[B3LYP] europium vanadate in #141: atomic volume = 14.2 Å3/atom
[LAK] Ru2Ge3 in #116: atomic volume = 15.8 Å3/atom [experiment: volume = 14.76 Å³/atom (diffraction)]
[B3LYP] LBO (lithium triborate): atomic volume = 9.1 Å3/atom [experiment: volume = 8.95 Å³/atom (223 K, diffraction)]
[PBE+D3] CoSn-type PbRh: atomic volume = 20.9 Å3/atom [experiment: volume = 20.61 Å³/atom (diffraction)]
[B3LYP] Ag2NbS8P2 in #62: atomic volume = 23.5 Å3/atom [experiment: volume = 20.92 Å³/atom (diffraction)]
[optB86b-vdW] O'3-NaNiO2 in C2/m: atomic volume = 9.9 Å3/atom [experiment: volume = 9.98 Å³/atom (diffraction)]
[PBE0] BaZnF4 in Cmc21: atomic volume = 15.2 Å3/atom [experiment: volume = 14.79 Å³/atom (10 K, diffraction)]
[LAK] NaCl-type ytterbium monosulfide: atomic volume = 22.3 Å3/atom [experiment: volume = 22.87 Å³/atom (diffraction)]
[BLYP] rocksalt zirconium monocarbide: atomic volume = 13.5 Å3/atom [experiment: volume = 12.98 Å³/atom (298 K, diffraction)]
[DFT-HSE06] B19 PdTi: atomic volume = 15.5 Å3/atom [experiment: PdTi (Pm-3m): volume = 16.08 Å³/atom (diffraction)]
[r2SCAN+D3] B2 AlPd in #221: atomic volume = 14.0 Å3/atom
[PET-OMATPES (a learned potential that was trained on r2SCAN), at its own relaxed structure and not DFT's] Sn3Y5 in #193: atomic volume = 28.7 Å3/atom [experiment: volume = 28.03 Å³/atom (diffraction)]
[DFT-PBEsol] CTGS (catangasite): atomic volume = 12.2 Å3/atom [experiment: volume = 12.34 Å³/atom (293 K, diffraction)]
[MS2] tetragonal diiron boride in #140: atomic volume = 9.0 Å3/atom [experiment: volume = 9.24 Å³/atom (diffraction)]
[DFT-PBE] hexagonal yttrium indium oxide in #185: atomic volume = 14.4 Å3/atom [experiment: volume = 13.86 Å³/atom (diffraction)]
[r2SCAN+D3] C15 Bi2Rb: atomic volume = 36.3 Å3/atom
[optB86b-vdW] stibnite antimony(III) sulfide: atomic volume = 24.3 Å3/atom [experiment: volume = 24.41 Å³/atom (diffraction)]
[r2SCAN+D4] spinel LiTi2O4 in Fd-3m: atomic volume = 10.5 Å3/atom [experiment: volume = 10.55 Å³/atom (diffraction)]
[r2SCAN0] orthorhombic silicon diselenide in #72: atomic volume = 30.6 Å3/atom [experiment: volume = 28.28 Å³/atom (diffraction)]
[PBE+D3] silver antimonate in #227: atomic volume = 13.9 Å3/atom [experiment: volume = 13.44 Å³/atom (298 K, diffraction)]
[rev-vdW-DF2] sodium nitrite in #44: atomic volume = 13.3 Å3/atom [experiment: volume = 13.00 Å³/atom (30 K, diffraction)]
[DFT-PBE] CoLaGe3 in #107: atomic volume = 18.9 Å3/atom [experiment: volume = 18.67 Å³/atom (diffraction)]
[DFT-r2SCAN] D022 Pt3V: atomic volume = 14.7 Å3/atom [experiment: volume = 14.36 Å³/atom (diffraction)]
[optB86b-vdW] iridium sesquisulfide in #60: atomic volume = 15.8 Å3/atom
[DFT-PBE] PtPr in #62: atomic volume = 25.0 Å3/atom
[vdW-DF3-opt2] MnGa4 in Im-3m: atomic volume = 17.3 Å3/atom
[HSE06+D3] orthorhombic aluminum tungstate (remark: D3 may have made this false): atomic volume = 15.1 Å3/atom
[AM05] BaSn5 in P6/mmm: atomic volume = 29.1 Å3/atom
[optB86b-vdW] La5Ge3 in #193: atomic volume = 29.6 Å3/atom
[DFT-r2SCAN] spinel cadmium ferrite in #227: atomic volume = 11.8 Å3/atom
[vdW-DF3-opt2] ScSI in Pmmn: atomic volume = 28.8 Å3/atom
[BLYP] antiferroelectric potassium cyanide: atomic volume = 24.5 Å3/atom